{"formula": "KH2F3", "sg": "C2/c", "xc": "r²SCAN", "effective hole mass along a direction tilted 2° from the normal to the b–c plane [m_e]": 9.9, "hole effective mass at 2° from the c axis [m_e]": 28, "hole effective mass along b [m_e]": 43}
{"formula": "C13H14BN3O", "sg": "P1, No. 1", "xc": "r2SCAN+rVV10", "hole mass 18° off [11−1] [m_e]": 18}
{"formula": "Cs3Cd2GeCl9", "sg": "P-3m1", "xc": "r2SCAN+rVV10", "valence-band hole effective mass within the ab plane [m_e]": 0.71, "effective hole mass along the crystallographic c axis [m_e]": 0.92}
{"formula": "AmNi4O8", "sg": "C2/m, No. 12", "xc": "r2SCAN+U", "effective mass of holes at 3° to the a-axis [m_e]": 1.7, "hole effective mass along b [m_e]": 2.7, "hole effective mass at 3° from the normal to the ab plane [m_e]": 4.8}
{"formula": "Mg30ZnCoO32", "sg": "P4/mmm", "xc": "r2SCAN+U", "valence-band hole effective mass within the ab plane [m_e]": 17, "effective hole mass along the crystallographic c axis [m_e]": 0.72}
{"formula": "C16H20Mo6N6O22Zn", "sg": "P-1", "xc": "r2SCAN+rVV10", "effective mass of holes at 4° to the a-axis [m_e]": 10}
{"formula": "NiCu2O2", "sg": "C2/c, No. 15", "xc": "r²SCAN", "hole effective mass at 12° from the c axis [m_e]": 0.80, "effective hole mass along a direction tilted 12° from the normal to the b–c plane [m_e]": 2.6, "hole effective mass along b [m_e]": 3.0}
{"formula": "GeS", "sg": "P21/m, No. 11", "xc": "r2SCAN+rVV10", "a-axis hole effective mass [m_e]": 0.16, "hole effective mass along b [m_e]": 0.17, "hole effective mass perpendicular to the ab plane [m_e]": 0.59, "experiment": "GeS (orthorhombic layered, Pnma): hole mass 2.44 m_e (along c, 77 K, ARPES)"}
{"formula": "VFeO4", "sg": "C2/m, No. 12", "xc": "r2SCAN+U", "hole effective mass along b [m_e]": 1.4, "effective mass of holes at 2° to the a-axis [m_e]": 3.8, "hole effective mass at 2° from the normal to the ab plane [m_e]": 30}
{"formula": "orthorhombic SnAg8Se6", "xc": "r²SCAN", "effective hole mass along the crystallographic c axis [m_e]": 1.9, "hole effective mass along b [m_e]": 1.9, "a-axis hole effective mass [m_e]": 2.4}
{"formula": "C13H14FNO6", "sg": "P-1", "xc": "r2SCAN+rVV10", "effective mass of holes at 6° to the a-axis [m_e]": 2.9, "effective mass of holes at 9° to the ac-plane normal [m_e]": 15}
{"formula": "AmAg3F7", "sg": "Cm, No. 8", "xc": "r²SCAN", "hole effective mass along b [m_e]": 5.7, "hole effective mass at 16° from the c axis [m_e]": 6.8, "effective hole mass along a direction tilted 16° from the normal to the b–c plane [m_e]": 19}
{"formula": "Tl2Ti(BO3)2", "sg": "R-3m", "xc": "r2SCAN+rVV10", "valence-band hole effective mass within the ab plane [m_e]": 1.4}
{"formula": "ThRb2Br4Cl2", "sg": "C2/m, No. 12", "xc": "r2SCAN+rVV10", "hole effective mass along b [m_e]": 1.1, "effective hole mass along the crystallographic c axis [m_e]": 1.6}
{"formula": "Ca2TeSe", "sg": "P4/mmm, No. 123", "xc": "r2SCAN+rVV10", "valence-band hole effective mass within the ab plane [m_e]": 0.58, "effective hole mass along the crystallographic c axis [m_e]": 0.76}
{"formula": "TaBaCsS4", "sg": "P21/m, No. 11", "xc": "r2SCAN+rVV10", "hole effective mass along b [m_e]": 0.69, "effective mass of holes at 8° to the a-axis [m_e]": 4.3, "hole effective mass at 8° from the normal to the ab plane [m_e]": 29}
{"formula": "InScTeO6", "sg": "P312, No. 149", "xc": "r²SCAN", "valence-band hole effective mass within the ab plane [m_e]": 14, "effective hole mass along the crystallographic c axis [m_e]": 2.1}
{"formula": "K2NaYBr6", "sg": "P21/c", "xc": "r2SCAN+rVV10", "hole effective mass at 14° from the c axis [m_e]": 4.8, "hole effective mass along b [m_e]": 9.9, "effective hole mass along a direction tilted 14° from the normal to the b–c plane [m_e]": 12}
{"formula": "TlHCl4", "sg": "C2/c, No. 15", "xc": "r2SCAN+rVV10", "hole mass 14° off [101] [m_e]": 1.1, "hole mass 6° off [10−1] [m_e]": 12, "hole effective mass along b [m_e]": 15}
{"formula": "Na2ZnAlF7", "sg": "Imma", "xc": "r²SCAN", "a-axis hole effective mass [m_e]": 1.6, "hole effective mass along b [m_e]": 5.4, "effective hole mass along the crystallographic c axis [m_e]": 8.3}
{"formula": "C10H7O5W", "sg": "P-1, No. 2", "xc": "r2SCAN+rVV10", "hole mass 3° off [01−1] [m_e]": 1.5, "hole mass 5° off [011] [m_e]": 17}
{"formula": "Sc2Sr3O6", "sg": "I4/mmm, No. 139", "xc": "r²SCAN", "valence-band hole effective mass within the ab plane [m_e]": 0.90}
{"formula": "C15H20Cl2N2Ru", "sg": "P-1, No. 2", "xc": "r2SCAN+rVV10", "hole mass 13° off [11−1] [m_e]": 19, "effective hole mass along a direction tilted 22° from the normal to the b–c plane [m_e]": 32}
{"formula": "U2P3O12", "sg": "Cc, No. 9", "xc": "r2SCAN+U", "effective hole mass along a direction tilted 7° from the normal to the b–c plane [m_e]": 14, "hole effective mass at 7° from the c axis [m_e]": 25, "hole effective mass along b [m_e]": 30}
{"formula": "C40H24N6O8Zn2", "sg": "P-1", "xc": "r2SCAN+rVV10", "effective hole mass along a direction tilted 21° from the normal to the b–c plane [m_e]": 2.1, "effective mass of holes at 20° to the b-axis [m_e]": 4.0}
{"formula": "CuPO3F·2H2O", "sg": "P21/c, No. 14", "xc": "r2SCAN+rVV10", "effective hole mass along the crystallographic c axis [m_e]": 4.4, "hole effective mass along b [m_e]": 7.0}
{"formula": "Pu2Cs2O7", "sg": "C2/m, No. 12", "xc": "r²SCAN", "a-axis hole effective mass [m_e]": 1.4, "hole effective mass along b [m_e]": 2.0}
{"formula": "low-cristobalite AlPO4", "sg": "C2221, No. 20", "xc": "r²SCAN", "effective hole mass along the crystallographic c axis [m_e]": 2.8, "a-axis hole effective mass [m_e]": 3.3, "hole effective mass along b [m_e]": 3.6}
{"formula": "Dy2PmTl3S6", "sg": "C2/m, No. 12", "xc": "r2SCAN+rVV10", "hole effective mass perpendicular to the ab plane [m_e]": 0.21, "a-axis hole effective mass [m_e]": 0.57, "hole effective mass along b [m_e]": 0.57}
{"formula": "Cs3NdHo2Se6", "sg": "C2/m", "xc": "r2SCAN+rVV10", "a-axis hole effective mass [m_e]": 0.56, "hole effective mass along b [m_e]": 0.56, "hole effective mass perpendicular to the ab plane [m_e]": 3.9}
{"formula": "InLiCs2P2", "sg": "Ibam, No. 72", "xc": "r2SCAN+rVV10", "a-axis hole effective mass [m_e]": 0.57, "effective hole mass along the crystallographic c axis [m_e]": 0.89, "hole effective mass along b [m_e]": 5.2}
{"formula": "AcFe2Cl8", "sg": "P-1", "xc": "r2SCAN+U+rVV10", "hole effective mass along [1−10] [m_e]": 4.1}